DFT results

[HSEsol] trigonal CdZnS₂ [P3m1, No. 156]: computed width of the largest electronic gap close to EF = 2.342 eV, computed ε(lowest unoccupied) − ε(highest occupied) = 2.342 eV
[revTPSS] rhombohedral ScIn₂GaO₆ [R3, No. 146], strontium atom occupying a scandium lattice site (SrSc), 1 out of 4: computed width of the largest electronic gap close to EF = 1.983 eV, computed ε(lowest unoccupied) − ε(highest occupied) = 0.000 eV
[DFT-HSE06] Zn2GaAl3O8 [R-3m], neutral Zn vacancy, 28-atom cell: computed width of the largest electronic gap close to EF = 3.614 eV, computed ε(lowest unoccupied) − ε(highest occupied) = 0.336 eV, M_tot per cell = 2 μ_B, maximum site-projected spin moment = 0.493 μ_B
[AM05] monoclinic NaLiY₂Se₄ [C2/m, No. 12], neutral yttrium interstitial (Yᵢ), supercell of 32 atoms: computed width of the largest electronic gap close to EF = 1.515 eV, computed ε(lowest unoccupied) − ε(highest occupied) = 0.000 eV
[HSE06@PBE] In3GaSe3S [P3m1]: computed width of the largest electronic gap close to EF = 1.164 eV, computed ε(lowest unoccupied) − ε(highest occupied) = 1.164 eV
[DFT-PBE] orthorhombic MgZn₂Te₃ [Pmm2, No. 25], neutral missing magnesium atom (VMg), supercell of 24 atoms (remark: doubtful: the moment doesn't fit the electron count, so bands are partly filled on this k-mesh): computed width of the largest electronic gap close to EF = 1.110 eV, computed ε(lowest unoccupied) − ε(highest occupied) = 0.000 eV
[HSE06@PBE] trigonal InGa₃Se₂S₂ [P3m1, No. 156], neutral sulfur antisite on the selenium site (SSe) (next to 3 In), supercell of 32 atoms: computed width of the largest electronic gap close to EF = 1.596 eV, computed ε(lowest unoccupied) − ε(highest occupied) = 1.596 eV
[DFT-PBE] α-LiSiNO, neutral oxygen interstitial (Oᵢ), supercell of 32 atoms: computed width of the largest electronic gap close to EF = 4.575 eV, computed ε(lowest unoccupied) − ε(highest occupied) = 4.575 eV
[DFT-PBE] monoclinic Ge₃Sn₂SiN₈ [Pm, No. 6], neutral missing germanium atom (VGe) (site 3 of 3), supercell of 28 atoms: computed width of the largest electronic gap close to EF = 0.269 eV, computed ε(lowest unoccupied) − ε(highest occupied) = 0.249 eV
[DFT-PBEsol] HfC [P63mc], Sb substituting for Hf (5-fold site), 1 in 16: computed width of the largest electronic gap close to EF = 0.442 eV, computed ε(lowest unoccupied) − ε(highest occupied) = 0.000 eV
[PBE0] Tl3NbS2Se2 [Fmm2], neutral S-on-Tl antisite (6-fold site), 32-atom cell: computed width of the largest electronic gap close to EF = 1.866 eV, computed ε(lowest unoccupied) − ε(highest occupied) = 1.363 eV, M_tot per cell = 1 μ_B, maximum site-projected spin moment = 0.275 μ_B
[DFT-PBE] monoclinic SnGe₄SiN₈ [Pm, No. 6]: computed width of the largest electronic gap close to EF = 1.816 eV, computed ε(lowest unoccupied) − ε(highest occupied) = 1.816 eV
[HSEsol] RbKH2 [R-3m]: computed width of the largest electronic gap close to EF = 4.050 eV, computed ε(lowest unoccupied) − ε(highest occupied) = 4.050 eV
[DFT-HSE06] trigonal Na₃ClI₂ [P-3m1, No. 164], neutral sodium interstitial (Naᵢ), supercell of 24 atoms: computed width of the largest electronic gap close to EF = 3.898 eV, computed ε(lowest unoccupied) − ε(highest occupied) = 0.000 eV
[rVV10] monoclinic YBi₂SbS₆ [Cm, No. 8], bromine atom occupying a sulfur lattice site (BrS) (site 4 of 6), doped with 8.33% bromine: computed width of the largest electronic gap close to EF = 0.871 eV, computed ε(lowest unoccupied) − ε(highest occupied) = 0.000 eV
[DFT-PBE] sulvanite-type copper tantalum sulfide, neutral copper antisite on the tantalum site (CuTa), supercell of 32 atoms: computed width of the largest electronic gap close to EF = 1.466 eV, computed ε(lowest unoccupied) − ε(highest occupied) = 0.000 eV [experiment: undoped Cu3TaS4 (P-43m): band gap 2.75 eV (powder, optical measurement)]
[DFT-PBEsol] monoclinic HfZrSi₂O₈ [Pm, No. 6], neutral oxygen interstitial (Oᵢ), supercell of 24 atoms: computed width of the largest electronic gap close to EF = 3.802 eV, computed ε(lowest unoccupied) − ε(highest occupied) = 3.802 eV
[HSE06@PBE] rhombohedral IGZO [R3m, No. 160]: computed width of the largest electronic gap close to EF = 3.068 eV, computed ε(lowest unoccupied) − ε(highest occupied) = 3.068 eV [experiment: InGaZnO4 (R-3m): band gap 3.5 eV (single crystal)]
[PBE0@PBE] YH3O3 [P63], La substituting for Y, 1 in 4: computed width of the largest electronic gap close to EF = 6.680 eV, computed ε(lowest unoccupied) − ε(highest occupied) = 6.680 eV
[HSE06@PBE] monoclinic MgZnGeO₄ [C2/m, No. 12], nitrogen atom occupying an oxygen lattice site (NO) (site 1 of 3), doped with 6.25% nitrogen: computed width of the largest electronic gap close to EF = 1.975 eV, computed ε(lowest unoccupied) − ε(highest occupied) = 1.283 eV, M_tot per cell = 1 μ_B, maximum site-projected spin moment = 0.202 μ_B
[GFN1-xTB (tight binding)] triclinic W₂Mo₂S₇Te [P1, No. 1], phosphorus atom occupying a sulfur lattice site (PS) (site 7 of 7), 1 out of 14: computed width of the largest electronic gap close to EF = 0.791 eV, computed ε(lowest unoccupied) − ε(highest occupied) = 0.000 eV
[PBE+D3(BJ)] trigonal WMoSSe₃ [P3m1, No. 156]: computed width of the largest electronic gap close to EF = 0.744 eV, computed ε(lowest unoccupied) − ε(highest occupied) = 0.744 eV
[HSE06+D3(BJ)] orthorhombic GeSiO₄ [Cmmm, No. 65], chlorine atom occupying an oxygen lattice site (ClO) (next to 1 Ge and 2 Si), 1 out of 16: computed width of the largest electronic gap close to EF = 3.446 eV, computed ε(lowest unoccupied) − ε(highest occupied) = 0.000 eV
[DFT-PBEsol] tetragonal Hf₃ZrO₈ [I-42m, No. 121], neutral missing oxygen atom (VO) (10-fold site), supercell of 24 atoms: computed width of the largest electronic gap close to EF = 2.606 eV, computed ε(lowest unoccupied) − ε(highest occupied) = 1.041 eV
[DFT-PBE] triclinic silicon [P-1, No. 2], neutral vacancy (VSi) (site 1 of 4), supercell of 32 atoms: computed width of the largest electronic gap close to EF = 0.202 eV, computed ε(lowest unoccupied) − ε(highest occupied) = 0.202 eV [experiment: undoped Si (α): band gap 1.1 eV]
[AM05] monoclinic HfZrBr₈ [P2, No. 3]: computed width of the largest electronic gap close to EF = 2.764 eV, computed ε(lowest unoccupied) − ε(highest occupied) = 2.764 eV
[r2SCAN+D3(BJ)] sulphotsumoite (Bi₃Te₂S), iodine atom occupying a sulfur lattice site (IS), 1 out of 6: computed width of the largest electronic gap close to EF = 0.261 eV, computed ε(lowest unoccupied) − ε(highest occupied) = 0.000 eV
[HSE06@PBE] trigonal Zn₃SSeTe [P3m1, No. 156], neutral missing selenium atom (VSe), supercell of 24 atoms: computed width of the largest electronic gap close to EF = 1.218 eV, computed ε(lowest unoccupied) − ε(highest occupied) = 1.218 eV
[DFT-r2SCAN] monoclinic AlInGa₂P₃As [Pm, No. 6], neutral missing arsenic atom (VAs), supercell of 32 atoms (remark: doubtful): computed width of the largest electronic gap close to EF = 0.371 eV
[DFT-PBEsol] w-boron nitride, carbon atom occupying a nitrogen lattice site (CN), 1 out of 24: computed width of the largest electronic gap close to EF = 4.571 eV, computed ε(lowest unoccupied) − ε(highest occupied) = 0.000 eV [experiment: undoped BN (phase not stated): band gap 6.4 eV (300 K, indirect)]
[WC] rhombohedral Hf₃Si₃N₈ [R3, No. 146], neutral missing silicon atom (VSi), supercell of 28 atoms: computed width of the largest electronic gap close to EF = 1.361 eV, computed ε(lowest unoccupied) − ε(highest occupied) = 0.355 eV
[DFT-PBEsol] rhombohedral Li₂TaNbO₆ [R3, No. 146], neutral missing niobium atom (VNb), supercell of 40 atoms: computed width of the largest electronic gap close to EF = 2.202 eV, computed ε(lowest unoccupied) − ε(highest occupied) = 0.000 eV